VWS4 (#187), -1% uniaxial strain along [1-100]
functional: PBE+D3(BJ)
computed band gap: 0.0 eV

ZrHfO4 (P-4m2), at 12 GPa
functional: LDA (VWN)
computed band gap: 4.1 eV

TiS2 (P-3m1), +3% biaxial strain in the (0001) plane, other dimensions held
functional: LDA (VWN)
computed band gap: 0.0 eV
measured: TiS2 (P-3m1): band gap 0.3 eV (give or take 0.1, an indirect gap, at an unstated temperature, by angle-resolved photoemission, on a nearly stoichiometric sample)

monoclinic Se (#14), -0.5% biaxial strain in the (001) plane
functional: HSE06@PBE
computed band gap: 2.0 eV
measured: unstrained Se (β, P21/c): band gap 1.74 eV

BiScO3 (R3m)
functional: GGA-PBE
computed band gap: 2.9 eV

Ni3Fe2Mn (#123), +0.5% biaxial strain in the (001) plane
functional: GGA-PBEsol
computed band gap: 0.0 eV

SnSi2C3 (#36)
functional: PBE0@PBE
computed band gap: 4.1 eV

BiSbTe3 (#26)
functional: HSE06@PBE
computed band gap: 0.8 eV

TiZrPb2O6 (#25), started as Pm
functional: GGA-PBE
computed band gap: 2.4 eV

GeSiAs2O (Cc), -3.6% biaxial strain in the (100) plane
functional: DFT-LDA
computed band gap: 0.5 eV

Li2GeO3 (Cmc21)
functional: HSE06@PBE
computed band gap: 5.6 eV
measured: optical gap 6.0 eV

Ag2InSn (P4/mmm)
functional: revPBE
computed band gap: 0.0 eV